{"compound": "InGe", "space_group": "P4/mmm", "method": "GGA-PBEsol", "lowest optical phonon at the zone centre (negative if imaginary) [cm⁻¹]": 69.11}
{"compound": "tantalum monophosphide", "space_group": "I4₁md, no. 109", "system": "under uniaxial strain of -2.4% in the [110] direction", "method": "GGA-PBEsol", "volume [Å³/atom]": 15.3}
{"compound": "BaMg₂Sb₂ (barium magnesium antimonide)", "space_group": "P3̄m1, no. 164", "method": "r²SCAN", "volume [Å³/atom]": 32.6, "experimental value": "volume = 31.92 Å³/atom (diffraction)"}
{"compound": "intermetallic Co₂Pt₂Al", "space_group": "C2/m, no. 12", "method": "LDA+SOC", "density of states within about 0.2 eV of the Fermi level [states/eV per atom]": 1.012, "largest spin moment on one atom [μB]": 1.331, "largest orbital moment on one atom, in size [μB]": 0.050}
{"compound": "beta-selenious anhydride", "space_group": "Pmc2₁, no. 26", "method": "GW (G0W0 from r2SCAN)", "calculated band gap [eV]": 5.72}
{"compound": "LiGaSSe", "space_group": "I212121", "method": "GGA-PBEsol", "volume [Å³/atom]": 21.3}
{"compound": "Cs₃LaLu₂S₆ (cesium lanthanum lutetium sulfide)", "space_group": "Cm, no. 8", "method": "GGA-PBEsol", "remark": "doubtful", "hole mass (harmonic mean over directions) [m_e]": 0.725}
{"compound": "caesium lead bromide", "space_group": "Cmcm, no. 63", "method": "r²SCAN", "volume [Å³/atom]": 38.9, "experimental value": "CsPbBr3 (Pnma): volume = 39.83 Å³/atom (diffraction)"}
{"compound": "intermetallic BaPtIn₃", "space_group": "I4mm, no. 107", "method": "GGA-PBEsol", "calculated band gap [eV]": 0.00}
{"compound": "RbBe₂F₅ (rubidium beryllium fluoride)", "space_group": "C2, no. 5", "system": "shear strain of +3% between the [010] and [100] directions", "method": "PBEsol0", "calculated band gap [eV]": 10.29}
{"compound": "rhombohedral Bi2Te3", "space_group": "R-3m", "method": "HSE06+D3(BJ)", "calculated band gap [eV]": 0.84, "experimental value": "band gap = 0.14 eV (rhombohedral, ceramic, 300 K, FTIR optical absorption)"}
{"compound": "intermetallic LaAu₂Al", "space_group": "R3̄m, no. 166", "method": "GGA-PBEsol", "lowest optical phonon at the zone centre (negative if imaginary) [cm⁻¹]": 80.65}
{"compound": "BaRh₂GeAs", "space_group": "I4mm, no. 107", "system": "(001)-plane biaxial strain: +1.5%", "method": "r²SCAN", "strain normal to the (001) plane [%]": -1.715}
{"compound": "Sr2CoZnO2Se2", "space_group": "P3m1", "system": "-1% uniaxial strain along [11-20]", "method": "LC-ωPBE", "remark": "not the ground state", "largest spin moment on one atom [μB]": 2.571}
{"compound": "V3Cr2W7", "space_group": "Immm", "method": "GGA-PBEsol", "lowest optical phonon at the zone centre (negative if imaginary) [cm⁻¹]": 124.4}
{"compound": "RuGe (ruthenium germanide)", "space_group": "Pm3̄m, no. 221", "method": "WC", "density of states within about 0.4 eV of the Fermi level [states/eV per atom]": 0.244}
{"compound": "KLiSn2Br6", "space_group": "R3", "method": "r2SCAN+D3(BJ)-ATM", "electron effective mass [m_e]": 0.68}
{"compound": "fluorite-type strontium difluoride", "method": "GGA-PBEsol", "volume [Å³/atom]": 16.0, "experimental value": "volume = 15.54 Å³/atom (diffraction)"}
{"compound": "intermetallic CrPd₄Au", "space_group": "Pmmm, no. 47", "method": "AM05", "density of states within about 0.4 eV of the Fermi level [states/eV per atom]": 1.088, "spin polarisation near the Fermi level [%]": 40.26, "largest spin moment on one atom [μB]": 3.002}
{"compound": "Ga₃AlN₄ (gallium aluminum nitride)", "space_group": "I4̄2m, no. 121", "system": "-4.5% strain along the [001] axis, no transverse cell relaxation", "method": "GFN1-xTB (tight binding)", "lowest optical phonon at the zone centre (negative if imaginary) [cm⁻¹]": 126.2}
{"compound": "intermetallic Au₃Cu₅", "space_group": "Cmmm, no. 65", "system": "(001)-plane biaxial strain: -2.4%", "method": "r²SCAN", "remark": "without LO-TO splitting", "highest zone-center phonon [cm-1]": 219}
{"compound": "RuAlCl6", "space_group": "R-3m", "system": "+1% uniaxial strain along [0001]", "method": "r2SCAN+rVV10", "remark": "not the ground state; doubtful: the run may have ended in a false, metastable or unconverged electronic or spin state", "highest zone-centre vibration of the computed cell [cm⁻¹]": 477.1}
{"compound": "Zn₄GeSe₅", "space_group": "I4, no. 79", "method": "r²SCAN", "formation energy [eV/atom]": -0.51}
{"compound": "CoPtBr₆ (cobalt platinum bromide)", "space_group": "R3̄, no. 148", "method": "GGA-PBEsol", "remark": "without LO-TO splitting", "highest zone-center phonon [cm-1]": 215}